Calculated properties

We ran r2SCAN+rVV10 on cubic Bi5Se8 (#216) and found that its volume is 33.0 Å^3/atom.
When ilmenite-type KO3Sb is calculated with r2SCANh, the volume is 15.2 Å^3/atom. Measurements on it find a volume of 15.11 Å³/atom (diffraction).
When tetragonal Ge10Sc11 (#139) is calculated with r²SCAN, the volume is 19.2 Å^3/atom.
When Rb2KInF6 (Fm-3m) is calculated with r²SCAN, the volume is 19.0 Å^3/atom. Measurements on it find a volume of 18.78 Å³/atom (298 K, diffraction).